With DFT (r2SCAN), we obtain for the (11-23) surface of Lu3Bi(BO3)4 [R3] (remark: perhaps lowered by a distortion) a surface energy per unit area of 1.08 J m-2. With DFT (r2SCAN), we obtain for BaYCuSe3 [P21/m] a B_0 of 48 GPa. Calculations on Vac_O in LiNbTeO6 [R3] with the study of a defect in HSE06 (with r2SCAN's lattice and size correction) yield an E_C − E_D (HSE06) of 1.69 eV and a depth of the deepest anion vacancy level from the nearest band edge (HSE06) of 1.69 eV. Calculations on Ca3SnO [P63/mmc] with hybrid DFT (HSE06) yield a calculated energy band gap of 0.87 eV. Calculations on RhBiSb [P21/c] with r2SCAN+rVV10 yield a formation energy of -0.38 eV/atom. In the lab, Zn0.8Mg0.2O (alloy, Fm-3m) shows a smallest direct gap of 4.73 eV (film, abstract says band gap). With hybrid DFT (HSE06), we obtain for MgZn4O5 [Pna21] a calculated min. direct gap of 3.03 eV, a crystallographic density D_x of 5.10 g cm⁻³ and an energy above the lowest-energy combination of other phases of 15 meV atom⁻¹. In the lab, Cu3Sb (phase not stated) shows a formation enthalpy of -2.5 kcal/mol (298 K). With DFT (r2SCAN), we obtain for Cu3Sb (tricopper antimonide) [P4/nmm] a formation energy of 0.08 eV/atom. With DFT (r2SCAN), we obtain for Y2Si3O3N4 [P21] a shear elastic modulus of 98 GPa and a tensile modulus of 246 GPa.